Simulation summary

DFT-PBEsol predicts that Al$_3$InC$_3$ [P-6m2] (+0.75% uniaxial strain along [1-100]) has a computed band gap E$_g$ of 0.00 eV.
r2SCAN+rVV10 predicts that boron nitride (BN) [P-6m2] (+2% biaxial strain in the (0001) plane) has a computed band gap E$_g$ of 4.77 eV. When unstrained BN (P-6m2) is measured, the optical gap is 6.04 eV (deep-UV cryogenic micro-photoluminescence of the exciton).